Computed values

Within PBEsol, barium strontium hafnium oxide (Ba2SrHf3O9) (space group P4/mmm) is found to have a calculated direct band gap of 3.788 eV. A free-standing 2D crystal of SnBiSbTe4 was studied in r2SCAN, where its calculated direct band gap equals 0.925 eV. barium tin titanium oxide (Ba2SnTiO6) (space group P4/mmm) (ε_[100] = +1%, uniaxial) was studied in LDA, where its calculated direct band gap equals 2.021 eV. Within PBE, CuAu-ordered Ga2PAs (space group P-4m2) (+1.6% biaxial strain in the (001) plane, other dimensions held) is found to have a calculated direct band gap of 0.551 eV. Experimentally, GaP0.5As0.5 (alloy, F-43m) has a smallest direct gap of 2.04 eV (polycrystal, 1e+17 carriers per cm³, 300 K, electroreflectance). Within GW (G₀W₀@PBEsol), zinc-blende ZnS (space group F-43m) ((001)-plane biaxial strain: -1%) is found to have a calculated direct band gap of 3.345 eV. Measurements on unstrained ZnS (sphalerite, F-43m) find a band gap of 3.6 eV (at Γ). PbSiN2 (space group P3m1) (+1% biaxial strain in the (0001) plane) was studied in PBE+D3(BJ), where its calculated direct band gap equals 1.334 eV. TiSi7C8 (space group P3m1) ((0001)-plane biaxial strain: -4.5%) was studied in PBE0, where its calculated direct band gap equals 2.857 eV. Within r2SCAN, cadmium metastannate (space group R3m) is found to have a calculated direct band gap of 0.165 eV. In experiments on CdSnO3 (Pnma), the optical gap is 3.0 eV (at an unstated temperature).